{"compound": "monoclinic NaGeBr3", "space_group": "Cc", "method": "r2SCAN+rVV10", "mean atomic volume [Å3/atom]": 30.1}
{"compound": "cubic YTe7", "space_group": "Pm-3m", "method": "GGA-PBE", "mean atomic volume [Å3/atom]": 32.9}
{"compound": "W3Se4S2", "space_group": "P-6m2", "method": "rev-vdW-DF2", "mean atomic volume [Å3/atom]": 27.8}
{"compound": "rhombohedral NaHS", "space_group": "R3m", "method": "r2SCAN meta-GGA", "mean atomic volume [Å3/atom]": 16.8}
{"compound": "SrAg2PbSe4", "space_group": "I222", "method": "r2SCAN+rVV10", "mean atomic volume [Å3/atom]": 26.8}
{"compound": "cubic BaZnPb3", "space_group": "Pm-3m", "method": "r2SCAN meta-GGA", "mean atomic volume [Å3/atom]": 33.4}
{"compound": "monoclinic RuSiP", "space_group": "P2_1/c", "method": "r2SCAN meta-GGA", "mean atomic volume [Å3/atom]": 14.9}
{"compound": "half-Heusler TiIrAs", "space_group": "F-43m", "method": "r2SCAN+rVV10", "mean atomic volume [Å3/atom]": 17.0}
{"compound": "tetragonal Rb2LiScF6", "space_group": "P4/mmm", "method": "r2SCAN meta-GGA", "mean atomic volume [Å3/atom]": 14.7}
{"compound": "tetragonal CaCd4Ge3", "space_group": "P4/mmm", "system": "spin-paired calculation", "method": "r2SCAN meta-GGA", "mean atomic volume [Å3/atom]": 23.1}
{"compound": "triclinic AsPS3", "space_group": "P1", "method": "r2SCAN+D4", "mean atomic volume [Å3/atom]": 23.9}
{"compound": "hexagonal CaAs", "space_group": "P-62m", "method": "GGA-PBEsol", "mean atomic volume [Å3/atom]": 25.5, "experiment": "volume = 26.39 Å³/atom (diffraction)"}
{"compound": "brucite Mg(OH)2", "space_group": "P-3m1", "method": "r2SCAN meta-GGA", "mean atomic volume [Å3/atom]": 8.0, "experiment": "volume = 8.15 Å³/atom (diffraction)"}
{"compound": "orthorhombic SrMgHF3", "space_group": "Cmc2_1", "method": "r2SCAN meta-GGA", "mean atomic volume [Å3/atom]": 13.3}
{"compound": "Pb2TeS", "space_group": "R-3m", "method": "r2SCAN+rVV10", "mean atomic volume [Å3/atom]": 30.0}
{"compound": "trigonal BaSi2B2O8", "space_group": "P-3c1", "method": "GGA-PBEsol", "mean atomic volume [Å3/atom]": 12.1, "experiment": "BaSi2B2O8 (Pnma): volume = 11.57 Å³/atom (diffraction)"}